Crystal & Symmetry & Case & experimental value & Theory & Remark & Magnetic moment [Bohr magnetons per atom] \\
\hline
LiCrSe2 & R-3m & - & - & WC & - & 0.75 \\
VSe & P63/mmc & - & - & LDA (VWN) & not the ground state & 1.20 \\
BaIrPtO6 & P312 & - & - & DFT-HSE06 & - & 0.33 \\
Na2LiFeH6 & Fm-3m & - & - & v2-sregTM & - & 0.10 \\
Mn4NiAl5 & P4/mmm & +1% biaxial strain in the (100) plane & unstrained Ni0.2Mn0.8Al (alloy, Pm-3m): saturation moment per atom 0.62 μB (4 K, vibrating sample magnetometry) & DFT-PBEsol & - & 0.89 \\
Pb2MnO3 & P-3m1 & - & - & rMS-RPBEl & - & 0.67 \\
Ni4Co2AuIn3 & Pm & - & - & DFT-HSE06 & - & 0.62 \\
MnPtCoSn & F-43m & at 4 GPa & - & DFT-PBEsol & - & 1.32 \\